Computed values

PdLaGe2Si(100) [I4mm], 6.7 Å thick / rev-vdW-DF2 / work function 4.12 eV
CoB(110) [I4_1/amd], 6.2 Å thick / r²SCAN+rVV10 / work function 5.36 eV
AlZn5Ag4(110) [P4/mmm], 5.9 Å thick / r2SCAN / work function 4.38 eV
InMg2N(11-20) [P6_3/mmc], 8.0 Å thick / r2SCAN / work function 3.84 eV
ZnAg4Ca5(101) [P4/mmm], 14.3 Å thick / r²SCAN+rVV10 / work function 3.29 eV
RhCu8 [I4/mmm], (110) surface, 21.5 Å film / r²SCAN+D3(BJ)-ATM / work function 4.58 eV
GaRhSr(100) [P4/nmm], 17.4 Å thick / PBEsol / work function 3.03 eV
AlCu5Ni2Pt2(100) [C2], 4.2 Å thick / r2SCAN / work function 5.00 eV
RhCu2In [I-4m2], (100) surface, 5.8 Å film / r²SCAN+SOC / work function 4.48 eV
PuOI [P4/nmm], nanosheet, 2-layer / rev-vdW-DF2+SOC (remark: doubtful) / work function 4.55 eV
Cu2Au3(110) [I4/mmm], 6.0 Å thick / WC / work function 4.91 eV
GaFe4Ti3(110) [P4/mmm], 6.2 Å thick / PBEsol / work function 4.65 eV
Y3Se2S2(001) [C2/m], 20.4 Å thick / BEEF-vdW / work function 4.04 eV
Mo8WTa3(001) [Immm], 4.8 Å thick / SCAN+rVV10 / work function 4.02 eV
Ca5Au2 [C2/c], (001) surface, 3.8 Å film / TASK / work function 2.24 eV
AlPd(110) [P2_13], 10.3 Å thick / r2SCAN / work function 4.64 eV
Ni6Pd(11-20) [R-3m], 3.8 Å thick / PBEsol / work function 4.65 eV
PdBa2O3(001) [Immm], 6.6 Å thick / LDA / work function 2.62 eV
AgHf, thin (001)-oriented layer, approximately 13 Å thick, with Ta on the outermost Hf sites / PBEsol / work function 4.65 eV
RhCu5 [P4/mmm], (110) surface, 5.5 Å film / r²SCAN+rVV10 / work function 4.78 eV
linzhiite (FeSi2), (110) surface plane, 7.6 Å thick / r2SCAN / work function 4.91 eV [measured: FeSi2 (Cmce): work function = 4.7 eV (film, ultraviolet photoelectron spectroscopy)]
In2RhLa(001) [Cmcm], 7.9 Å thick / PBEsol / work function 3.85 eV
Al3Ti, thin (111)-oriented layer, approximately 9 Å thick, with Rh on the outermost Al sites / v2-sregTM / work function 4.38 eV
Al4Cu2Ag(100) [I4mm], 6.9 Å thick / HSEsol (remark: doubtful: the cell's symmetry or starting geometry may have kept it from a lower structure) / work function 4.00 eV